Calculated properties

ordered In0.25Ga0.75Sb [R3m], Hg_Ga (site 2 of 3), 1 out of 12 | DFT-r2SCAN | substitution energy: 0.9 eV
Au2Ni3Sn2(001) surface [C2/m], thickness t = 5.0 Å | DFT-PBE | mean distance to the closest neighbouring atom: 2.563 Å | height difference between the highest and lowest nuclei in the film: 3.439 Å | min. internuclear distance: 2.563 Å
Al7P2As2Sb3 [Cm], Se_As (site 1 of 2), 1 out of 6 | DFT-PBE (remark: doubtful) | total magnetization of the cell: 0.000 Bohr magnetons | max. atomic spin moment ms: 0.000 Bohr magnetons
Sc2VN3 [P-3m1], (10-10) surface, 10.7 Å film | DFT-PBE | mean distance to the closest neighbouring atom: 2.065 Å | height difference between the highest and lowest nuclei in the film: 9.531 Å | min. internuclear distance: 1.856 Å
bcc W | DFT-PBEsol | density of states within about 0.4 eV of the Fermi energy: 0.465 states/eV per atom
PbCdSeTe(11-20) surface [R3m], thickness t = 8.5 Å | DFT-HSE06 | E_vac − E_VBM: 5.3 eV
MnP-type PtGe [Pnma], (100) surface, 8.7 Å film | PET-OMAD-S (machine-learned potential) | surface energy γ: 1.5 J m⁻²
rock-salt ZrN(001) surface [Fm-3m], thickness t = 15.9 Å | DFT-PBE (remark: doubtful: the k-mesh, or the interpolation on it, may be too coarse) | E_vac − EF: 2.2 eV [measured: ZrN (Fm-3m): work function = 3.9 eV]
Ga3As2Sb(11-20) surface [P3m1], thickness t = 4.1 Å | vdW-DF-cx | E_vac − E_VBM: 5.1 eV
VCoSi [I-4m2], Ta_V, biaxially strained by -1% in the ordered crystal's own (001) plane, 1 out of 8 | DFT-PBE (remark: doubtful: it includes the strain energy of another functional's geometry) | substitution energy: 0.1 eV
W2Mo3 [C2/m], (100) surface, 6.4 Å film | DFT-PBEsol | E_vac − EF: 4.2 eV
ordered InP0.5As0.5, (11-20)-oriented slab, thickness ≈ 10 Å, indexed as {110} in the underlying cubic cell, Al substituted for the outermost In | RPBE | density of states within about 0.2 eV of the Fermi energy: 0.457 states/eV per atom
InGa3AlN5 [Cm], Al_i (q = 0), vs. pure elements, 30 atoms/cell | DFT (LDA) (remark: doubtful: it includes the strain energy of another functional's geometry) | defect formation enthalpy ΔHf: 4.3 eV
NbWAl6 [P4/mmm] | LDA+SOC | density of states within about 0.4 eV of the Fermi energy: 0.445 states/eV per atom
HfZrO4 [P21], Cu substituting for Zr, 1 in 4 | HSEsol | calculated largest energy gap near the Fermi level: 3.818 eV | calculated HOMO-LUMO gap: 1.039 eV | total magnetization of the cell: 1 Bohr magnetons | max. atomic spin moment ms: 0.407 Bohr magnetons
GaAlO3(11-20) surface [R3c], thickness t = 7.3 Å | DFT-PBEsol | E_vac − E_VBM: 7.1 eV
Ru, (0001)-oriented slab, thickness ≈ 11 Å, Pt substituted for the outermost Ru | BLYP | E_vac − EF: 5.1 eV
ordered Si0.5Ge0.5O2 [P63] | DFT-PBE | volume per atom: 17 Å^3/atom
Li8PbO6 [R-3], neutral Li vacancy (3-fold site), 30-atom cell | DFT-PBEsol | average nearest-neighbor outward relaxation at the defect site: 0.180 Å | maximum atomic displacement in the host lattice: 0.202 Å
Na2CuInP2(001) surface [P-4m2], thickness t = 14.2 Å | DFT-HSE06 | calculated minimum vertical band gap: 0.805 eV
spinel MnFe2O4 [Fd-3m] | DFT-PBE (remark: not the ground state; doubtful) | ρ_calc: 5.098 g cm⁻³ | mean distance to the closest neighbouring atom: 1.960 Å | unit-cell edge length a: 8.439 Å | average distance from Mn to its 4 nearest neighbors: 1.921 Å [measured: density = 4.87 g/cm³ (spinel, X-ray density), a = 8.56 Å (H1_1 (spinel type), diffraction)]
L12 Ni3Fe(111) surface [Pm-3m], thickness t = 6.1 Å | vdW-DF-cx | density of states within about 0.2 eV of the Fermi energy: 0.956 states/eV per atom | degree of spin polarisation around EF: -68.08 % | max. atomic spin moment ms: 3.041 Bohr magnetons
TiSSe [P3m1], 2D sheet, 1 layer thick | DFT (LDA) (remark: doubtful) | E_vac − EF: 5.6 eV
ordered Sb2S1.5Se1.5 [Pm], As_Se (site 3 of 6), x_As = 8.33% | r²SCAN+D3(BJ) | calculated largest energy gap near the Fermi level: 0.927 eV | calculated HOMO-LUMO gap: 0.000 eV [measured: Sb2S1.5Se1.5 (alloy, Pnma): band gap = 1.33 eV (nanostructure, optical absorption)]
SnPtSe4 [C2/m] | PBE+D3(BJ) | heat of formation: -0.4 eV per atom
ordered Zr0.5Ti0.5N(10-10) surface [R-3m], thickness t = 5.3 Å | PET-MAD-S 1.6 (machine-learned potential) | surface energy γ: 2.7 J m⁻²
PtS2 [P-3m1], 2D sheet, 3L | HSEsol | calculated band-gap energy: 1.1 eV [measured: PtS2 (P-3m1): optical gap = 1.6 eV (nanostructure, 1 layer)]
TaNbAsP [Imm2], (100) surface, 6.7 Å film | DFT-PBEsol | E_vac − EF: 4.8 eV
Ti2CN [P4/mmm], Si_C, 1 out of 8 | DFT-PBEsol | unit-cell edge length a: 3.039 Å | c-axis length: 4.302 Å | average distance from the impurity site to the 6 nearest atoms: 2.291 Å | atomic volume change ΔΩ/Ω0: 3.643 %
CuGaOS(11-20) surface [P3m1], thickness t = 3.5 Å | DFT-PBEsol | calculated band-gap energy: 1.5 eV
face-centered cubic Pt, B_i (q = 0), calculated in a cell of 27 atoms | DFT-PBEsol (remark: doubtful) | density of states within about 0.4 eV of the Fermi energy: 1.350 states/eV per atom
HfAl [P4/mmm], V_Al (q = 0), calculated in a cell of 32 atoms | DFT-PBE | density of states within about 0.4 eV of the Fermi energy: 0.746 states/eV per atom